[r2SCAN] t-platinum dibismuthide, -3% (0001) biaxial strain: lattice constant a = 6.430 Å, lattice constant c = 6.608 Å, density = 12.91 g/cm³, mean distance to the nearest neighbour = 2.785 Å, shortest distance from Bi to its first shell of neighbours = 2.756 Å, longest distance from Bi to its first shell of neighbours = 2.840 Å; vs lab value: unstrained PtBi2 (pyrite, Pa-3): density = 13.526 g/cm³ (298 K); unstrained PtBi2 (trigonal layered, noncentrosymmetric P31m): a = 6.571, c = 6.171 Å (single crystal, single-crystal X-ray diffraction)
[PBE] MnCo7 (space group P4/mmm), -2.4% biaxial strain in the (001) plane: density of states within about 0.2 eV of the Fermi level = 1.405 states/eV per atom, spin polarisation near the Fermi level = -20.44 %, largest spin moment on one atom = 1.709 μB
[LDA (VWN)] RbKCu2 (space group Fm-3m), at 2 GPa: calculated band gap = 0.0 eV
[LDA] WMo₃N₄ (space group Imm2), -3.6% strain applied along the [001] axis: lattice constant a = 2.860 Å, lattice constant b = 11.40 Å, lattice constant c = 4.734 Å, density = 11.35 g/cm³, mean distance to the nearest neighbour = 2.128 Å, shortest distance from Mo to its first shell of neighbours = 2.125 Å